zinc copper nickel selenide Zn4CuNiSe8 (#216) | PET-OMat-S (machine-learned potential) | average volume per atom: 20.8 A^3/atom
BiSb5Se9 (P31m) | r2SCAN+D3(BJ) | calculated VBM–CBM gap: 0.33 eV
Nb-Au compound NbAu2 (#191), point defect Mo_Nb, 1 of 9 replaced | PBEsol | density of electronic states g(E) within roughly 0.4 eV on either side of the Fermi level: 0.441 states/eV per atom
NaNbO3 (R3c) | PBEsol | average volume per atom: 11.9 A^3/atom [experiment: volume 11.93 Å³/atom (84 K, diffraction)]
rubidium silver gold selenide RbAgAu2Se2 (#12) | r2SCAN | formation energy: -0.52 eV atom⁻¹
cesium thallium ruthenium fluoride Cs2TlRuF6 (#225), (110) surface plane, film 13.0 angstroms in thickness | r2SCAN+D3(BJ)-ATM | calculated VBM–CBM gap: 0.40 eV
Mo-Ru-Al compound MoRuAl (#107) | HSE06 | calculated VBM–CBM gap: 0.00 eV
barium calcium iridium oxide BaCaIr2O8 (#5) | optPBE-vdW | density of electronic states g(E) within roughly 0.4 eV on either side of the Fermi level: 0.599 states/eV per atom | spin polarisation near the Fermi level: 42.73 % | maximum site-projected spin moment: 0.496 μB
cobalt gallium germanide Co4Ga3Ge (#123), (110) surface plane, film 6.0 angstroms in thickness | HSE12 (remark: doubtful) | work function: 4.15 eV
Cs2TaBrCl3I2 (#42) | HSE12s | average volume per atom: 38.2 A^3/atom
scandium zinc vanadium oxide ScZnVO4 (#74), point defect v_V^0, cell size N_atoms = 28 | HSE06 (remark: doubtful: differences from other cells or methods may come from unequal k-meshes, smearings or other settings) | maximum site-projected spin moment: 0.884 μB
Ru-Ni-Cu compound RuNi2Cu2 (#166), (10-11) surface plane, film 6.6 angstroms in thickness | r2SCAN | density of electronic states g(E) within roughly 0.2 eV on either side of the Fermi level: 1.169 states/eV per atom